Calculated properties

An isolated sheet of BiSbTe3 was studied in hybrid DFT (HSE06), where its calculated energy gap equals 1.13 eV.

Li2ClF (P4/mmm) (uniaxial strain ∥ [100]: -1.5%) was studied in HSE06@PBE, where its calculated energy gap equals 7.82 eV.

Zr2NbN3 (I4/mmm) (uniaxial strain ∥ [001]: +1%) was studied in DFT (PBE), where its calculated energy gap equals 0.00 eV.

Zn3TlPAs2 (P-6m2) (under biaxial strain of -1% in the (0001) plane) was studied in DFT (PBEsol), where its calculated energy gap equals 0.00 eV.

Mg2AsI (R3m) (+1.5% uniaxial strain along [11-20]) was studied in HSE06@PBE, where its calculated energy gap equals 1.44 eV.

HgInSSe (P-6m2) was studied in PBE+D3, where its calculated energy gap equals 0.00 eV.

Within GW (G0W0@PBEsol), Mg2SSe (P-4m2) (+2.4% biaxial strain in the (001) plane) is found to have a calculated energy gap of 4.13 eV.

Within r²SCAN+rVV10, a sheet of PdNb2Te6 (+1.5% biaxial strain in its plane) is found to have a calculated energy gap of 0.00 eV.

Within HSEsol, Cu4Sn4AsP3 (P-43m) is found to have a calculated energy gap of 0.00 eV.

Within DFT (PBEsol), NbW (P3m1) is found to have a calculated energy gap of 0.00 eV.

R8 Ge (R-3) (under biaxial strain of +1.6% in the (0001) plane) was studied in DFT (PBE), where its calculated energy gap equals 0.00 eV.

Within TPSS, Pb2CuIn (P4/mmm) (lattice parameters set to Pt2CuIn values) is found to have a calculated energy gap of 0.00 eV.

TiSn2Se6 (R-3) was studied in vdW-DF2, where its calculated energy gap equals 0.00 eV.

Within PBE0@PBE, MgZn3O4 (Cm) (Cm order with 46% unlike pairs) is found to have a calculated energy gap of 3.80 eV. When Mg0.25Zn0.75O (alloy, wurtzite, P63mc) is measured, the band gap is 3.8 eV (film, 300 K, optical absorption).

Within HSE06@PBE, CdZnSe2 (P3m1) is found to have a calculated energy gap of 1.45 eV. Experimentally, CdZnSe2 (alloy, F-43m) has a band gap of 2.1 eV (experimental value quoted from Adachi's 2009 compilation).

Within PW91, MnCo3PbGa3 (R3) (+2% biaxial strain in the (0001) plane) is found to have a calculated energy gap of 0.00 eV.

Within DFT (PBEsol), TiNb3 (P2/m) (lattice parameters set to HfNb3 values) is found to have a calculated energy gap of 0.00 eV.

SeS2 (C2) (P1 order with 67% unlike pairs) was studied in GW (G0W0@PBE), where its calculated energy gap equals 2.16 eV.

Within RPBE, FePtCo6 (P4/mmm) is found to have a calculated energy gap of 0.00 eV.

W2TeO9 (Cmmm) (strained +1.5% in shear between [100] and [001]) was studied in HSE06@PBE, where its calculated energy gap equals 2.24 eV.

Ti2N2S (Cmc21) (at 4 GPa) was studied in DFT (PBE), where its calculated energy gap equals 1.43 eV.

Ti2Ge2TeO (P4mm) was studied in DFT (PBE), where its calculated energy gap equals 0.00 eV.

GaAlAsSb (R3m) (-0.8% biaxial strain in the (0001) plane) was studied in DFT (PBE), where its calculated energy gap equals 0.27 eV.

Within DFT (PBE), In3GaTe4 (I422) (remark: doubtful: the gap is so narrow that the bands may be crossed or inverted) is found to have a calculated energy gap of 0.09 eV.